Calculated properties

r2SCAN meta-GGA gives stannite-type Cu2HgSiTe4 (+0.75% uniaxial strain along [110]) an average transverse strain of -0.229 %.

DFT (PBE) predicts that SnO2 (space group R32) has a unit cell dimension a of 9.508 Å, a c-axis length of 9.307 Å, a theoretical density of 3.091 g/cm3 and a mean nearest-neighbour distance of 1.962 Å. When SnO2 (tetragonal, P42/mnm) is measured, the density is 7 g/cm³.

SevenNet-l3i5 (machine-learned potential) predicts that Hf2ZrSnSe8 (space group R3m, No. 160) has a ΔE_f of -0.9 eV per atom.

DFT (PBE) gives rock-salt europium sulphide (space group Fm-3m, No. 225) a unit cell dimension a of 5.835 Å, a theoretical density of 6.152 g/cm3, a mean nearest-neighbour distance of 2.918 Å, a shortest Eu nearest-neighbour distance of 2.918 Å and a first-shell Eu bond distance (max.) of 2.918 Å. Experiment gives it a = 5.96 Å (NaCl type) and a density of 5.7 g/cm³ (cubic).

DFT-LDA predicts that CrTi2HfN4 (space group P2/m, No. 10) (-0.8% biaxial strain in the (001) plane) has an average volume per atom of 9 Å³/atom.

WC predicts that HfZrS4 (space group P2/m) (+1% biaxial strain in the (100) plane) has a direction-averaged hole mass m_h (harmonic mean) of 0.636 m_e.

GFN1-xTB (tight binding) gives ordered InP0.5As0.5 (space group R3m, No. 160) an average volume per atom of 27 Å³/atom.

DFT (PBEsol) predicts that layered hexagonal scandium(III) nitride (remark: doubtful) has a static dielectric constant κ of 33. Experimentally, ScN (Fm-3m) has a static permittivity of 29.5 (film, spectroscopic ellipsometry).